Simulation summary

Q: What does HSEsol give for MgS₂ in Pa3̄?
A: The formation energy per atom is -1.10 eV/atom.

Q: What does HSE06 give for AgCuI2 in P-4m2?
A: The calculated electronic band gap is 2.43 eV.

Task: estimate the r2SCAN+U result for CoV₂O₅ in C2/c.
Answer: D_calc 4.14 g/cc and energy relative to the most stable decomposition products 37 meV per atom

Q: What does r2SCAN give for Nd2Zn4Sb2As3 in R-3m?
A: The D_calc is 6.23 g/cc and the D(E_F) is 0.179 per eV per atom.

Task: estimate the PBE result for Cs₂CuNbSe₄ in Fddd.
Answer: formation energy per atom -1.01 eV/atom

Task: estimate the r2SCAN result for Ti₃VC₃N in Pm3̄m.
Answer: D_calc 5.28 g/cc, energy relative to the most stable decomposition products 17 meV per atom, E_coh 6.93 eV/atom and D(E_F) 0.35 per eV per atom

Task: estimate the r2SCAN+U result for MgNiF₅ in C2/c.
Answer: highest magnetic moment on any atom 0.91 μ_B, saturation magnetisation μ_0M_s 0.00 T and energy advantage of parallel spin alignment over the best alternative arrangement -24 meV per magnetic atom

Q: What does PBE give for TaRh in P4/mmm?
A: The V/N is 15.9 Å3/atom.

Q: What does r2SCAN+U give for Cr₂F₇ in C2/c?
A: The highest magnetic moment on any atom is 2.39 μ_B, the saturation magnetisation μ_0M_s is 0.00 T and the energy advantage of parallel spin alignment over the best alternative arrangement is -8 meV per magnetic atom.

Task: estimate the r2SCAN+rVV10 result for Ba2In6Se11 in P1.
Answer: D_calc 5.26 g/cc, energy relative to the most stable decomposition products 57 meV per atom and E_coh 3.68 eV/atom

Q: What does r2SCAN give for FeBe₃ in R3̄m?
A: The V/N is 8.6 Å3/atom.

Q: What does HSE06 give for RbTlO₂ in R3̄m?
A: The calculated E_g^dir is 2.17 eV.

Q: What does r2SCAN+rVV10 give for La2GeTe in R-3m?
A: The magnetic moment per atom is 0.00 Bohr magnetons per atom.

Q: What does PBE give for LaSb₂ in Cmce?
A: The formation energy per atom is -0.88 eV/atom.
Experiment gives it a formation enthalpy of -276 kJ/mol (300 K, direct-reaction isoperibol calorimetry).

Q: What does r2SCAN give for ScRh2Sb in Fm-3m?
A: The formation energy per atom is -0.82 eV/atom.

Q: What does r2SCAN give for Mn9Al in Pmc21?
A: The formation energy per atom is -0.01 eV/atom.

Q: What does r2SCAN give for Li6BN3 in Cm?
A: The formation energy per atom is -0.68 eV/atom.

Task: estimate the r2SCAN+rVV10 result for CaMgTe₂ in P4/nmm.
Answer: D_calc 4.56 g/cc, energy relative to the most stable decomposition products 44 meV per atom and E_coh 3.69 eV/atom

Q: What does r2SCAN give for thortveitite-type Sc₂Ge₂O₇?
A: The V/N is 12.5 Å3/atom.

Task: estimate the r2SCAN result for EuCo₂P₂ in I4/mmm.
Answer: shear modulus 49.2 GPa

Q: What does r2SCAN give for ThFe₂Co₃ in Cmmm?
A: The highest magnetic moment on any atom is 2.75 μ_B, the saturation magnetisation μ_0M_s is 1.18 T, the absolute value of the spin polarization at E_F is 62 % and the energy advantage of parallel spin alignment over the best alternative arrangement is 62 meV per magnetic atom.

Q: What does PBE give for K₄LiTlSn₃ in Cc?
A: The magnetic moment per atom is 0.00 Bohr magnetons per atom.

Q: What does PBE give for AgNiCrF₆ in F4̄3m?
A: The formation energy per atom is -1.93 eV/atom.

Q: What does PBE give for Zr₄Ru₇As₆ in Im3̄m?
A: The magnetic moment per atom is 0.00 Bohr magnetons per atom.